crystal & space group & case & experiment & theory & remark & result \\
\hline
Pb2ZrRuO6 & R3m, no. 160 & - & - & SevenNet-0 (machine-learned potential) & without LO-TO splitting & top optical phonon 713 cm-1 \\
In2Ga3AlP6 & P3m1, no. 156 & - & - & PBEsol & - & volume 22 Å³/atom \\
kagome iron germanide & - & +3.6% shear strain between [0001] and [1-100] & unstrained FeGe (B35-type hexagonal kagome (CoSn type), P6/mmm): ordered moment 1.5 μB (single crystal, for Fe, neutron scattering) & RPBE & - & density of states within about 0.2 eV of the Fermi level 0.720 states/eV per atom; spin polarisation near the Fermi level -52.07 %; largest spin moment on one atom 1.378 μB \\
calcium zirconate & Pm-3m, no. 221 & on the lattice of CaTiO3 & - & LDA (VWN) & - & calculated smallest direct gap 3.340 eV \\
Nb4AlN5 & C2/m, no. 12 & -3% biaxial strain in the (100) plane, other dimensions held & - & PBE & - & density of states within about 0.2 eV of the Fermi level 0.332 states/eV per atom; energy relative to the unstrained cell 38.53 meV/atom; mean in-plane stress, positive in tension -21.78 GPa \\
ordered Hf0.5Zr0.5SnSe4 & - & nanosheet, on the lattice of HfZrSn2S8 & - & WC & - & ionization energy 5.6 eV \\
Rb2PtC2 & P-3m1, no. 164 & - & - & PW91 & - & mean electron mass 0.30 m_e \\
CaCl2-type vanadium dioxide & - & - & - & PBE+D2 & - & density of states within about 0.4 eV of the Fermi level 0.545 states/eV per atom; spin polarisation near the Fermi level 85.68 %; largest spin moment on one atom 0.841 μB \\
ordered Hf0.5Zr0.5NbO4 & P-4m2, no. 115 & - & - & SevenNet-l3i5 (machine-learned potential) & - & volume 11 Å³/atom \\
cubic perovskite CsHgF3 & - & -1% biaxial strain in the (001) plane & - & PET-MAD-S 1.6 (machine-learned potential) & - & energy relative to the unstrained cell 1.145 meV/atom; mean in-plane stress, positive in tension -0.990 GPa \\
B2 LuMg & - & - & - & vdW-DF-cx & - & bulk modulus 47 GPa \\
cubic perovskite AlBiO3 & - & at 2.5 GPa & - & PBE & doubtful & hole mass (harmonic mean over directions) 1.259 m_e \\